HfPtGa [P63/mmc, hexagonal] by r2SCAN+SOC => DOS near EF (about ±0.2 eV) 0.582 states/eV per atom
CaPdZnGa2 [I-4m2] by PBEsol (remark: without LO-TO splitting) => top zone-centre optical mode 220 cm^-1
zinc molybdenum oxide (ZnMoO4) [I41/a, tetragonal], under 4 GPa by r2SCAN => calculated energy band gap 1.94 eV [observed: ZnMoO4 (wolframite, P2/c) at ambient pressure: band gap = 3.22 eV]
MgHf2Au3 [P4/mmm, tetragonal], under 2.5 GPa by PBEsol (remark: without LO-TO splitting) => top zone-centre optical mode 249 cm^-1
PdCuGa2 [P4/mmm], on the lattice of PdCuAl2 by PBEsol => DOS near EF (about ±0.2 eV) 0.222 states/eV per atom, free-carrier plasma energy averaged over all directions 7.173 eV, basal-plane Drude plasma energy ħω_p 7.313 eV, c-axis Drude plasma frequency 6.883 eV, direction-averaged resistivity scaling figure of merit (ρ0λ) 11.01 10⁻¹⁶ Ω m², basal-plane ρλ 10.69 10⁻¹⁶ Ω m²
CdZn2Se3 [P3m1, trigonal], under 4.5 GPa by r2SCAN => lowest optical-branch frequency at the BZ center (negative for an imaginary mode) 30.42 cm^-1
ZnAl2Se3S [Cm, monoclinic] by r2SCAN => density 3.989 g cm⁻³, avg. NN distance rNN 2.346 Å, lattice constant a 7.649 Å, b 7.575 Å, lattice parameter c 5.580 Å, lattice angle β of the conventional cell 90.90 deg
lithium iodide (LiI) [P-3m1, trigonal], -0.5% uniaxial deformation along [1-100] by DD-r2SCANH => calculated energy band gap 6.70 eV [observed: unstrained LiI (Fm-3m): band gap = 5.9 eV]
Hg3NCl3 [Pm, monoclinic] by PBEsol => formation energy from the elements -0.16 eV atom⁻¹
Sc2GaN3 [I4/mmm] by M11 => calculated energy band gap 6.93 eV
In2AlP3 [P3m1, trigonal] by HSE06 => calculated energy band gap 2.03 eV
Co2PdNi2 [C2/m, monoclinic] by r2SCAN => lowest optical-branch frequency at the BZ center (negative for an imaginary mode) 161.8 cm^-1
GaAl2As3 [I-4m2, tetragonal], (110)-plane biaxial strain: -2.4% by GFN1-xTB (tight binding) => energy relative to the unstrained structure 7.099 meV atom⁻¹, avg. in-plane stress (+ = tension) -2.194 GPa
La3YSc4Sb4 [I4mm] by PBEsol => speed of sound (longitudinal, polycrystalline) 4.410 km s⁻¹, polycrystalline transverse sound velocity 2.439 km s⁻¹, ΘD (elastic) 270.0 K
VNbMo4 [P-3m1, trigonal] by HSEsol => calculated energy band gap 0.00 eV
MgLaLuSiO6 [R3, rhombohedral] by PBEsol => V/N 10.6 Å³/atom
Ag2CaSnCl6 [R3, rhombohedral] by PET-MAD-S 1.6 (machine-learned potential) (remark: without LO-TO splitting) => top zone-centre optical mode 233 cm^-1
Ca3Al2Te6 [R3, rhombohedral] by PBEsol (remark: without LO-TO splitting) => top zone-centre optical mode 325 cm^-1
ordered InP0.5As0.5 [Pmn21, orthorhombic] by r2SCAN => V/N 27.1 Å³/atom
GaBrI2 [C2/m], at 1.5 GPa by r2SCAN => calculated energy band gap 2.77 eV
2H-gallium monophosphide, (11-20)-plane biaxial strain: -0.75% by DD-RSH-CAM => calculated energy band gap 2.07 eV [observed: GaP (wurtzite, P63mc): band gap = 2.13 eV (nanostructure, 4 K)]
MgZnHg4Se4Te2 [Cm, monoclinic] by WC (remark: doubtful: it includes the strain energy of another functional's geometry) => mixing energy relative to MgZn5Se4Te2 and MgHg5Se4Te2 in the P31m structure -1.791 meV atom⁻¹
ScSnTe [P4/nmm, tetragonal], (001)-plane biaxial strain: -1% by PBEsol => DOS near EF (about ±0.2 eV) 0.479 states/eV per atom, energy relative to the unstrained structure 2.399 meV atom⁻¹, avg. in-plane stress (+ = tension) -1.717 GPa
Ag2HgSnSe2Te2 [Fmm2, orthorhombic] by HISS+SOC => V/N 30.6 Å³/atom
CsK2InCl6 [R3, rhombohedral] by SG4 => average electron effective mass 0.84 mₑ
Hf2RuCu [Fm-3m, cubic], -0.8% uniaxial deformation along [110] by WC => DOS near EF (about ±0.2 eV) 0.747 states/eV per atom, mean Fermi speed 3.741 10⁵ m/s
ordered Mg0.5Zn0.5S [R3m, rhombohedral], (0001)-plane biaxial strain: -4.5% by r2SCAN => calculated Eg^dir 3.125 eV
CaZrGeO5 [C2/c, monoclinic], (001)-plane biaxial strain: +0.8% by DD-RSH-CAM => calculated Eg^dir 7.385 eV
MoPd4 [R-3m], -1.5% biaxial strain in the (0001) plane by MEAM (force field) => lowest optical-branch frequency at the BZ center (negative for an imaginary mode) 53.85 cm^-1
ordered Ga0.5Al0.5BP2 [Amm2, orthorhombic], (001)-plane biaxial strain: -3% by HSE06 (remark: without LO-TO splitting) => top zone-centre optical mode 725 cm^-1
AlCuN [P4/nmm, tetragonal], under 12 GPa by HSE06 => lowest optical-branch frequency at the BZ center (negative for an imaginary mode) 111.6 cm^-1
infinite-layer SrCuO2 [P4/mmm] by r2SCAN (remark: without LO-TO splitting) => top zone-centre optical mode 515 cm^-1 [observed: SrCuO2 (Cmcm): highest zone-centre phonon = 580 cm⁻¹ (single crystal, polarized far-infrared reflectivity fit)]